DFT results

PBEsol0 run on LiO (P-62m, hexagonal), +3% uniaxial strain along [1-100] finished: theoretical band-gap energy = 4.78 eV; vs experiment: unstrained LiO (P63/mmc): optical gap 3.0 eV (powder, 295 K, UV/Vis diffuse reflectance)
MEAM (force field) run on PtCu3 (Pm-3m, cubic), -1.2% biaxial strain in the (001) plane finished: strain energy E_s = 1.627 meV/atom, average of the two in-plane principal stresses (tension taken as positive) = -1.753 GPa
OFR2 run on LiCo2Ge (I4/mmm, tetragonal) finished: D(E) averaged from about 0.4 eV below to about 0.4 eV above E_F = 0.746 states/eV per atom
MS2 run on HgGaSe2 (R-3m) (remark: doubtful: it includes the strain energy of another functional's geometry) finished: enthalpy of formation = -0.30 eV per atom
DFT-PBEsol run on CaCuAl4Ge2 (R-3m, rhombohedral) finished: D(E) averaged from about 0.2 eV below to about 0.2 eV above E_F = 0.207 states/eV per atom, Hill shear modulus = 47.34 GPa, Young's modulus (Voigt–Reuss–Hill average) = 116.6 GPa, elastic stiffness c11 = 151.1 GPa, elastic stiffness c12 = 45.55 GPa, elastic stiffness c13 = 36.19 GPa
DFT-r2SCAN run on B5N2P2As (I-4m2, tetragonal), at 5 GPa finished: (V − V_0)/V_0 = -2.299 %
PET-OMAD-S (machine-learned potential) run on BaMg3Se4 (Pm-3m, cubic) (remark: doubtful: the cell and its end members may not have kept one structure) finished: ΔH_mix relative to MgSe (Fm-3m) and BaSe (Fm-3m) = 279.1 meV/atom
DFT (LDA) run on Rh3Al5 (P-6m2, hexagonal) (remark: doubtful) finished: D(E) averaged from about 0.2 eV below to about 0.2 eV above E_F = 0.528 states/eV per atom
SevenNet-l3i5 (machine-learned potential) run on LaPtBi2 (P4/nmm) finished: Hill shear modulus = 14.09 GPa, Young's modulus (Voigt–Reuss–Hill average) = 39.10 GPa, elastic stiffness c11 = 79.41 GPa, elastic stiffness c12 = 47.62 GPa, elastic stiffness c13 = 47.35 GPa, elastic stiffness c33 = 79.24 GPa
r²SCAN+SOC run on Hf2ZrN (Cmmm, orthorhombic) finished: enthalpy of formation = -1.05 eV per atom
BEEF-vdW run on Mg2NiAg (P4/mmm, tetragonal) finished: D(E) averaged from about 0.2 eV below to about 0.2 eV above E_F = 0.474 states/eV per atom, mean Fermi speed = 6.374 10⁵ m/s
DFT-PBEsol run on AlB2-type MnB2, +0.75% uniaxial strain along [1-100] finished: D(E) averaged from about 0.4 eV below to about 0.4 eV above E_F = 0.269 states/eV per atom, highest Γ-point phonon frequency of the simulation cell = 896.7 cm-1, highest spin moment of any atom = 2.137 μ_B, strain energy E_s = 0.672 meV/atom, σ (uniaxial, tension positive) = 4.001 GPa; vs experiment: unstrained MnB2 (P6/mmm): ordered moment 2.6 μB (powder, for Mn, neutron diffraction)